Computed values

CN in Pnnm, -4.5% biaxial strain parallel to (010), zero out-of-plane strain by DFT (r2SCAN) → energy relative to the unstrained structure 95.64 meV/atom, average of the two in-plane principal stresses (tension taken as positive) -60.77 GPa
MnSnTe4Tl2 in I-42m by r2SCAN+rVV10 → largest local spin magnetic moment μ_spin 4.516 μB
CN3VW3 in P3m1 by vdW-DF2 → volume 10.7 Å3/atom
Hf3SnZn2 in P4/mmm by optB88-vdW → electronic DOS in a window of about ±0.2 eV centered on the Fermi energy 0.744 states/eV per atom
Cd2HgSeTe2 in C2 by DFT-PBEsol → formation energy per atom -0.29 eV/atom
C49 TiSi2 in Cmcm by DFT-PBEsol → theoretical bandgap 0.00 eV; vs experiment: band gap = 0 eV (C49, metallic, no gap)
Mo2N2TiV in Imm2 by hybrid DFT (HSE06) → theoretical bandgap 0.00 eV
O3S3V4 in C2 by DFT-PBEsol → volume 13.9 Å3/atom
AlNbO6Pb2 in Fm-3m by GAM → theoretical bandgap 2.56 eV
Ca2IrN2Rh in Pmmm by DFT-PBEsol → formation energy per atom -0.67 eV/atom
O6PtSrW in P312 by DFT-PBEsol → Debye temperature derived from elastic moduli 316.8 K
Ta2ZrTiN4 in P3m1 by HSEsol → theoretical bandgap 0.00 eV
Co2Ge2Hf in I4/mmm by DFT-PBEsol → minimum optical phonon frequency ω_min at the Γ point (imaginary modes negative) 107.0 cm-1
B2NP in Pmn2_1, pressure: 12 GPa by hybrid DFT (HSE06) → theoretical min. direct gap 1.573 eV
AgInSnTe4 in I-4 by PBEsol+D3(BJ) → electron band mass 0.08 m_0
HInRbSb in P3m1 by DFT-PBEsol → stiffness matrix element C13 11.79 GPa, stiffness matrix element C33 22.23 GPa, stiffness matrix element C44 13.69 GPa, Poisson's ratio (Hill) 0.241, longitudinal wave speed cL in a polycrystal 2.984 km/s, shear sound speed (polycrystalline) 1.743 km/s
CuAl3P2Se2 in P-4m2, +2% biaxial strain in the (001) plane by DFT (r2SCAN) → minimum optical phonon frequency ω_min at the Γ point (imaginary modes negative) 65.59 cm-1
LiPbRhTi in F-43m by RPA@r2SCAN → formation energy per atom -0.47 eV/atom
O8Pb2SiSn in Cmmm by DFT (r2SCAN) (remark: doubtful: the gap is so narrow that the bands may be inverted) → hole eff. mass (directional harmonic avg.) 1.773 m_0
B2CoIrSr in I-4m2 by AM05 → theoretical bandgap 0.00 eV
Hf2HgI2Br2 in C2/m by DFT-PBEsol (remark: without LO-TO splitting) → highest-frequency Γ mode without LO–TO splitting 195 cm-1
ZrSn2N4 in R3m by DFT-PBEsol (remark: doubtful: two programs disagree under PBEsol) → formation energy per atom -0.46 eV/atom
Br5GaK4 in I4 by DFT (LDA) → volume 31.2 Å3/atom
AgClSSr in P4/nmm by DFT (r2SCAN) → minimum optical phonon frequency ω_min at the Γ point (imaginary modes negative) 40.97 cm-1, mean high-frequency relative permittivity 5.078, mean long-wavelength refractive index 2.253
As3In5P2 in Cm, pressure: 3 GPa by r2SCAN0 → theoretical min. direct gap 1.928 eV; vs experiment: As3In5P2 (alloy, F-43m): band gap = 0.79 eV (film, 77 K, photoluminescence)
wurtzite cadmium(II) sulfide, +1% uniaxial strain parallel to [0001] by DFT-PBEsol → minimum optical phonon frequency ω_min at the Γ point (imaginary modes negative) 42.38 cm-1, average lattice thermal conductivity at 300 K 14.83 W/m·K, 300 K lattice thermal conductivity (LTC) transverse to the c axis 14.36 W/m·K, κL,c(300 K) 15.76 W/m·K, Tr(κL)/3 at 300 K with zero isotopic mass variance 15.60 W/m·K; vs experiment: unstrained CdS (P63mc): thermal conductivity = 20 W/(m K) (283 K, handbook value), thermal conductivity = 20 W/(m K) (along c, 300 K); unstrained CdS (greenockite, P63mc): thermal conductivity = 14 W/(m K) (in the basal plane)
CsRb2Ir3S6 in Cm, +1% biaxial strain in the (001) plane by DFT (r2SCAN) → energy relative to the unstrained structure 2.514 meV/atom, average of the two in-plane principal stresses (tension taken as positive) 1.836 GPa
LaNb2Ru3 in P4/mmm, +0.8% biaxial strain in the (100) plane by vdW-DF3-opt2 → electronic DOS in a window of about ±0.2 eV centered on the Fermi energy 0.694 states/eV per atom
silver aluminum diselenide in P3m1 by DFT-PBEsol → minimum optical phonon frequency ω_min at the Γ point (imaginary modes negative) 52.89 cm-1
LiYPdGe in F-43m, on the lattice of LiYPdSn by DFT (r2SCAN) → average distance from each atom to its closest neighbor 2.908 Å, mean bond length between the Ge site and its 8 nearest neighbours 2.908 Å
Li3Tl in Fm-3m by PET-OMAD-S (machine-learned potential) → minimum optical phonon frequency ω_min at the Γ point (imaginary modes negative) 184.3 cm-1
Ga3HgTi4 in I4/mmm by DFT-PBEsol → formation energy per atom -0.42 eV/atom